Computed values

PET-OMat-S (machine-learned potential) predicts that MnFeB8 (space group P2/m) (-1% uniaxial strain along [001]) has a strain energy E_s of 1.562 meV per atom and a σ (uniaxial, tension positive) of -7.520 GPa. DFT (PBE) gives Co₃NiSi₈ (space group C2/m) ((001) in-plane biaxial strain of +1%) an atomic volume of 13 Å3/atom. SevenNet-l3i5 (machine-learned potential) predicts that HfPdSi₂ (space group Pmma) has an atomic volume of 17 Å3/atom. WC predicts that MgZnO₂ (space group P-4m2) ((001) in-plane biaxial strain of +1%) has a strain energy E_s of 0.554 meV per atom and a mean biaxial stress (tension positive) of 0.896 GPa. DFT (PBE) predicts that TeMoSe₆ (space group P4/mmm) has a density ρ of 4.020 g/cm^3, a nearest-neighbor distance averaged over all atoms of 2.505 Å, a length of lattice vector a of 7.444 Å, a c-axis lattice parameter of 5.199 Å and an average of the 2 shortest interatomic distances from the Se site of 2.621 Å. DFT (PBEsol) gives corundum-type Mg₄Ta₂O₉ (space group P-3c1) a computed direct band gap of 4.181 eV. DFT (PBEsol) predicts that 21R-silicon carbide (under uniaxial strain of +3% in the [1-100] direction) has a length of lattice vector a of 3.146 Å, a c-axis lattice parameter of 52.75 Å, a density ρ of 3.149 g/cm^3, a nearest-neighbor distance averaged over all atoms of 1.893 Å, a smallest first-neighbour distance of silicon of 1.891 Å and a longest Si–neighbour distance in the first coordination sphere of 1.921 Å. When unstrained SiC (21R, R3m) is measured, a = 3.08, c = 52.89 Å. When unstrained SiC (hexagonal, P63mc) is measured, the density is 3.16 g/cm³. MACE-MPA-0 (machine-learned potential) gives anti-CdCl2-type cesium oxide an atomic volume of 38 Å3/atom. As measured, it has a volume of 33.10 Å³/atom (diffraction). DFT (PBE) gives Li₂NbOsO₆ (space group R3) ((0001) biaxial strain, ε_∥ = -2.4%, ε_⊥ = 0) a spin polarization near the Fermi level of 41.62 %, a max. atomic spin moment m_s of 1.573 Bohr magnetons, a strain energy E_s of 12.72 meV per atom and a mean biaxial stress (tension positive) of -7.810 GPa. DFT (PBE) predicts that Ti2SiGeN4O2 (space group P1) (-1% biaxial strain in the (001) plane) has an average electron effective mass of 2.94 mₑ. DFT (PBEsol) predicts that BaSn3 (space group Pm-3m) (remark: doubtful) has a D(E) averaged from about 0.2 eV below to about 0.2 eV above E_F of 0.346 states/eV per atom and an average electron speed at the Fermi level of 5.146 10⁵ m/s. DFT (PBEsol) predicts that copper stannate (space group R32) (remark: without LO-TO splitting) has a maximum zone-center phonon frequency (no LO-TO splitting) of 619 cm^-1. DFT (PBEsol) predicts that tungsten disilicide (space group Immm) (fixed TiSi₂ cell) has a nearest-neighbor distance averaged over all atoms of 2.623 Å and an average of the 12 shortest interatomic distances from the W site of 2.705 Å. SevenNet-l3i5 (machine-learned potential) gives Sr₃Zr₂SnO₉ (space group P4/mmm) (remark: without LO-TO splitting) a maximum zone-center phonon frequency (no LO-TO splitting) of 743 cm^-1. GFN1-xTB (tight binding) gives SnSi2Ge3 (space group I-4m2) a c44 of 35.73 GPa. rVV10 gives beta-magnesium chloride an average electron effective mass of 0.36 mₑ.